DFT results

CdTe (space group R3m) by Stillinger-Weber (force field) => volume 34.0 Å³ per atom [experimental value: CdTe (F-43m): volume = 34.01 Å³/atom (diffraction)]
Ni2In (space group Fd-3m), on the lattice of Cu2In by HISS => net moment 0.43 μB per atom
Ga5InBP7 (space group R3m) by PET-OMAD-S (machine-learned potential) (remark: without LO-TO splitting) => top optical phonon 707 cm⁻¹
ZrAg3KSe4 (space group P-43m) by r²SCAN => volume 30.4 Å³ per atom